1. TlGaPAs [I-4m2, #119]: r²SCANh computed band gap 0.2 eV
2. InGaMgO4 [R3m, #160]: LDA computed band gap 2.3 eV
3. Ba3SnTi2O9 [P4/mmm, #123]: PBEsol computed band gap 1.8 eV
4. AuCuFe2P2 [P-4m2, #115]: PBE computed band gap 0.0 eV
5. K2La2Hf3O10 [I4/mmm, #139], on the lattice of K2La2Ti3O10: PBE computed band gap 3.5 eV
6. Li3Ag2F5 [Immm, #71]: HSE06 computed band gap 2.6 eV
7. ZnP2O6 (zinc metaphosphate) [Cc, #9], +2% biaxial strain in the (001) plane: PBE computed band gap 4.8 eV
8. InGa2AsSb2 [Cm, #8], +2.4% uniaxial strain along [100]: LDA computed band gap 0.0 eV
9. ordered Hf0.75Zr0.25S2 [I-42m, #121]: HSE06@PBE computed band gap 2.1 eV
10. GaP (gallium phosphide) [P-6m2, #187]: HSE06+D3(BJ) computed band gap 0.0 eV; vs experiment: GaP (phase not stated): band gap 2.26 eV (indirect, p-type)
11. TiNbCo4 [Pmma], +2.4% biaxial strain in the (010) plane: r²SCAN+rVV10 (remark: doubtful) computed band gap 0.0 eV
12. InNaO [P4/mmm, #123]: r2SCAN computed band gap 0.0 eV
13. InTe (indium monotelluride) [P63/mmc, #194], -3.6% biaxial strain in the (0001) plane: HSE06@PBE computed band gap 0.9 eV; vs experiment: InTe (P63/mmc): band gap 2.1 eV (film, 1 layer, scanning tunnelling spectroscopy)
14. Ga3P2As [P3m1, #156]: LDA computed band gap 1.2 eV
15. CdAgPO4 [Cmcm, #63], -0.5% biaxial strain in the (001) plane: HSE06@PBE computed band gap 2.8 eV
16. cubic GeTe [Fm-3m]: LDA computed band gap 0.2 eV; vs experiment: GeTe (amorphous): optical gap 0.5 eV (300 K, photon energy where absorption coefficient is 100 cm-1, optical absorption)
17. GeV3C3Sn [Pmm2, #25], at 6 GPa: PBE computed band gap 0.0 eV
18. Pt3SSe5, two-dimensional (2D) nanosheet: HSE06 computed band gap 2.1 eV
19. SrAl2GeO6 [P4/mmm], at 2 GPa: r2SCAN computed band gap 0.0 eV
20. Mo2Se3Te [P3m1], -2.4% biaxial strain in the (0001) plane: HSE06@PBE computed band gap 1.1 eV; vs experiment: Mo2Se3Te (alloy, P63/mmc): optical gap 1.42 eV (1 layer, photoluminescence peak)
21. Sc2YInO6 [R3], +1.5% biaxial strain in the (0001) plane: GW (G₀W₀@PBE) computed band gap 4.8 eV
22. MoRe3 [I4/mmm, #139]: PBEsol computed band gap 0.0 eV
23. ordered In0.5Ga0.5P [Cm, #8], +1.5% uniaxial strain along [100]: PBE0@PBE computed band gap 2.1 eV; vs experiment: unstrained In0.5Ga0.5P (alloy, F-43m): band gap 1.98 eV
24. AlTaO4 (aluminum tantalate) [P-4m2, #115], at 4.5 GPa: r2SCAN computed band gap 3.6 eV